- spinel CoCr₂O₄: rev-vdW-DF2 enthalpy of formation -1.78 eV per atom [experiment: formation enthalpy -1430 kJ/mol (298 K, thermochemical tables)]
- TlBiTe2 (R-3m): SCAN enthalpy of formation -0.25 eV per atom
- TlBiS₂ (R-3m, No. 166): DFT-LDA enthalpy of formation -0.43 eV per atom
- Co2MnGe (Fm-3m): PBE0 enthalpy of formation -0.20 eV per atom [experiment: formation enthalpy -126.4 kJ/mol (powder, 298 K, high-temperature direct synthesis calorimetry)]
- α-GeSe (Pnma): OFR2 enthalpy of formation -0.19 eV per atom [experiment: formation enthalpy -0.26066 eV/atom (298.15 K)]
- Ni₂VGa (Fm-3m, No. 225): AM05 enthalpy of formation -0.33 eV per atom
- NaI (Fm-3m, No. 225): r2SCAN, corrected for spin-orbit coupling enthalpy of formation -1.47 eV per atom [experiment: formation enthalpy -287.7 kJ/mol (compiled standard enthalpy)]
- 1T-ZrS2 (P-3m1): PBE0 enthalpy of formation -1.76 eV per atom [experiment: formation enthalpy -135.3 kcal/mol (298 K)]
- CsMnBr₃ (P6₃/mmc, No. 194): r2SCAN meta-GGA enthalpy of formation -1.63 eV per atom
- orthorhombic ZnSb (Pbca): r2SCAN+rVV10, corrected for spin-orbit coupling enthalpy of formation -0.05 eV per atom [experiment: formation enthalpy -3.5 kcal/mol (298 K)]
- SnNb₂O₆ (C2/c, No. 15): revPBE enthalpy of formation -2.22 eV per atom
- CoP₂ (P2₁/c, No. 14): r2SCAN meta-GGA enthalpy of formation -0.51 eV per atom